{"compound": "ordered SnS1.75Te0.25", "space_group": "R3m", "system": "biaxially strained by +2% in the (0001) plane", "method": "DFT (LDA)", "volume [Å³ per atom]": 24.4}
{"compound": "ordered Zn0.5Cd0.5Te", "space_group": "R3m", "method": "DFT-PBE", "volume [Å³ per atom]": 32.8}
{"compound": "Ta2NbSi6", "space_group": "C222", "system": "at 5 GPa", "method": "DFT-PBE", "volume [Å³ per atom]": 14.3}
{"compound": "Hg2PF", "space_group": "R3m", "method": "MACE-MPA-0 (machine-learned potential)", "volume [Å³ per atom]": 24.7}
{"compound": "ordered Sn0.25Si0.625Ge0.125", "space_group": "P3m1", "method": "DFT-PBE", "volume [Å³ per atom]": 24.5}
{"compound": "hexagonal indium nitride", "system": "biaxially strained by -1.5% in the (0001) plane", "method": "MACE-MPA-0 (machine-learned potential)", "volume [Å³ per atom]": 15.9, "observed": "unstrained InN (P63mc): volume = 15.39 Å³/atom (diffraction)"}
{"compound": "ZrIr4Zn", "space_group": "F-43m", "system": "at 1.5 GPa", "method": "MACE-MPA-0 (machine-learned potential)", "volume [Å³ per atom]": 16.3}
{"compound": "TaMo5N6", "space_group": "C2/m", "method": "DFT (LDA)", "volume [Å³ per atom]": 9.7}
{"compound": "ordered In0.5Ga0.5S", "space_group": "R3m", "method": "PBEsol+D3(BJ)", "volume [Å³ per atom]": 22.5}
{"compound": "intermetallic TaNbRu5Rh", "space_group": "Pmm2", "method": "DFT-PBE", "volume [Å³ per atom]": 14.7}
{"compound": "LuYbAl2O6", "space_group": "P-3m1", "method": "DFT-PBEsol", "volume [Å³ per atom]": 11.1}
{"compound": "defect chalcopyrite CdGa2Se4", "space_group": "I-4", "method": "PBE+D3(BJ)", "volume [Å³ per atom]": 25.5, "observed": "volume = 25.28 Å³/atom (diffraction)"}
{"compound": "chalcopyrite cadmium germanium phosphide", "space_group": "I-42d", "system": "-1.5% [100] uniaxial strain", "method": "DFT-r2SCAN", "volume [Å³ per atom]": 22.4, "observed": "unstrained CdGeP2 (I-42d): volume = 22.15 Å³/atom (diffraction)"}
{"compound": "GeSb2Se4", "space_group": "I-4m2", "method": "DFT-PBEsol", "volume [Å³ per atom]": 25.4}
{"compound": "Li5NCl2", "space_group": "R-3m", "system": "+0.75% [1-100] uniaxial strain", "method": "DFT-PBEsol", "volume [Å³ per atom]": 13.4}
{"compound": "NbBGe2", "space_group": "R3m", "method": "DFT-PBE", "volume [Å³ per atom]": 15.6}